Computed values

Ba2Ca2Sb2O (space group I4/mmm, #139); r²SCAN+rVV10; heat of formation -1.92 eV atom⁻¹
BaPdBi (space group P63/mmc); r²SCAN+rVV10; wavelength at the reflectance minimum 420 nm; reflectivity at the dip 18 %
natisite-type lithium vanadyl silicate; r²SCAN+U; max. atomic-sphere spin moment ms 0.71 μ_B; vs expt.: ordered moment = 0.55 μB (powder, for V, 1.5 K, polarised neutron diffraction)
Ti3ReRh2 (space group P4/mmm, #123); r2SCAN; heat of formation -0.77 eV atom⁻¹
C7H6CuN5 (space group P2_1, #4); r²SCAN+rVV10; B0 22 GPa
MnGa2Cl4 (space group Pbam, #55); r²SCAN+U+rVV10 shifted to the HSE06 gap; long-wavelength index of refraction 2.06; electronic contribution to the dielectric constant 4.23; refractive index at 589 nm 2.15; optical birefringence (λ → ∞) 0.035; birefringence Δn at 589 nm 0.047; Abbe number 15
Sc4RhIr2 (space group R-3m, #166); r2SCAN; bare Drude plasma energy 3.72 eV; unscreened plasma energy (minimum over polarisation directions) 3.60 eV; lowest plasmon excitation energy 11.65 eV; plasmonic figure of merit −ε′/ε″ at 633 nm 0.20; solar absorptance of an opaque sample 45 %; fraction of daylight transmitted by a 10-nm-thick film 30 %
CuAl2Si2O7F2 (space group Pnma, #62); r2SCAN; electron density-of-states effective mass 21 m_0; conduction band effective density of states Nc at 300 K 2.4e+21 cm^-3; energy separation to the next conduction band of the same spin 0.00 eV; hole effective mass mh* 44 m_0; hole DOS mass mdh 19 m_0; Nv at 300 K 2.1e+21 cm^-3